Computed values

Within DFT (PBEsol), MoO$_6$W (Cmm2) (Cmm2 configuration 1 as starting geometry) (remark: without LO-TO splitting) is found to have an ω$_{max}$(Γ) of 1016 cm-1. wurtzite AlSb (P63mc) was studied in DFT (PBE) (remark: without LO-TO splitting), where its ω$_{max}$(Γ) equals 311 cm-1. When AlSb (F-43m) is measured, the highest zone-centre phonon is 319 cm⁻¹ (infrared reststrahlen reflectivity). Within DFT (PBE), Al$_3$NP$_2$ (P3m1) (same cell size and shape as Ga$_3$NP$_2$) (remark: without LO-TO splitting) is found to have an ω$_{max}$(Γ) of 643 cm-1. GeO$_8$Si$_3$ (Pmmm) ([001], [100] shear strain component = +1.5%) was studied in rigid-ion Morse (force field) (remark: without LO-TO splitting), where its ω$_{max}$(Γ) equals 1023 cm-1. YScGaN3 (Imm2) was studied in PET-OMat-S (machine-learned potential) (remark: without LO-TO splitting), where its ω$_{max}$(Γ) equals 568 cm-1. TaNbP2 (P-6m2) was studied in PET-OMat-S (machine-learned potential) (remark: without LO-TO splitting), where its ω$_{max}$(Γ) equals 407 cm-1. Within PET-MAD-S 1.6 (machine-learned potential), Pd$_4$SiSn$_3$ (R3) (remark: without LO-TO splitting) is found to have an ω$_{max}$(Γ) of 323 cm-1. Hg$_2$S$_2$SeSn$_2$Te (Pmm2) was studied in MACE-MPA-0 (machine-learned potential) (remark: without LO-TO splitting), where its ω$_{max}$(Γ) equals 213 cm-1.